Calculations on Ta2Co7 (C2/m) with PBEsol (remark: doubtful: it relaxed to a cell whose proportions differ from the given one's by over 8%) yield a volume per atom of 12 Å³ per atom.

Calculations on H8TiN2F6 (P-3m1, No. 164) (at a pressure of 2 GPa) with r²SCAN+D3(BJ) yield a volume per atom of 8 Å³ per atom. Measurements on H8TiN2F6 (P-3m1) at ambient pressure find a volume of 8.39 Å³/atom (diffraction).

With r²SCAN+D3(BJ), we obtain for ClF5 (Cmc2_1, No. 36) (remark: doubtful: two programs disagree under rev-vdW-DF2) a volume per atom of 13 Å³ per atom.

Calculations on NbAs (Cmcm) with r²SCAN+SOC yield a volume per atom of 17 Å³ per atom. In experiments on NbAs (I41md), the volume is 17.39 Å³/atom (diffraction).

With PET-OMat-S (machine-learned potential), we obtain for YTiF6 (Fm-3m, No. 225) ((110) in-plane biaxial strain of +1%) a volume per atom of 18 Å³ per atom.

Calculations on Ni6SiGe (R-3m) (+1.5% uniaxial strain along [0001]) with MACE-MPA-0 (machine-learned potential) yield a volume per atom of 11 Å³ per atom.

With PBEsol, we obtain for ordered In0.875Al0.125N (Amm2, No. 38) a volume per atom of 15 Å³ per atom.

With GFN1-xTB (tight binding), we obtain for ZrSe3 (Cmcm, No. 63) a volume per atom of 22 Å³ per atom. When ZrSe3 (P21/m) is measured, the volume is 23.74 Å³/atom (diffraction).

With r²SCAN, we obtain for Cd2Al2O5 (R3m, No. 160) a volume per atom of 12 Å³ per atom.

With PET-MAD-S 1.6 (machine-learned potential), we obtain for AlAsSSe3 (P1, No. 1) (uniaxially strained by +1.6% along [010]) a volume per atom of 27 Å³ per atom.

Calculations on Ti2FeNi9 (P4/mmm, No. 123) with PBEsol yield a volume per atom of 11 Å³ per atom.

Calculations on AgTi4 (R-3m, No. 166) with r²SCAN+D3(BJ) yield a volume per atom of 17 Å³ per atom.

Calculations on NiPtAuZn (P4/mmm, No. 123) (FM state) with r²SCAN yield a volume per atom of 14 Å³ per atom.

Calculations on Sn8Ge3C5 (Pm) with PET-OMAD-S (machine-learned potential) yield a volume per atom of 19 Å³ per atom.

Calculations on Si7C5Ge2 (R3m, No. 160) (at a pressure of 1 GPa) with GFN1-xTB (tight binding) yield a volume per atom of 15 Å³ per atom.

Calculations on ordered Si0.125Ge0.875 (P-4m2, No. 115) (uniaxially strained by +3% along [001]) with r²SCAN yield a volume per atom of 23 Å³ per atom.

Calculations on AuGe4P2 (C2/m) with r²SCAN yield a volume per atom of 20 Å³ per atom.

With MACE-MPA-0 (machine-learned potential), we obtain for Cs2CdZnF6 (P4/mmm, No. 123) (P4/mmm site ordering, fraction of unlike pairs = 67%) a volume per atom of 17 Å³ per atom.

With r²SCAN+SOC, we obtain for A15 Cr3Rh a volume per atom of 12 Å³ per atom.

Calculations on Pt5CuP (P4/mmm, No. 123) (uniaxially strained by -2.4% along [100]) with r²SCAN yield a volume per atom of 15 Å³ per atom.

Calculations on Sc4CoCu3 (P4/mmm, No. 123) ((001) in-plane biaxial strain of -2.4%) with MACE-MPA-0 (machine-learned potential) yield a volume per atom of 16 Å³ per atom.

Calculations on Ir4Rh5Ni (P4/mmm, No. 123) with PBEsol yield a volume per atom of 13 Å³ per atom.

With r²SCAN, we obtain for Hf2WPt (P4/mmm, No. 123) a volume per atom of 18 Å³ per atom.

With HSE06, we obtain for PbRu2S6 (P-31m, No. 162) a volume per atom of 18 Å³ per atom.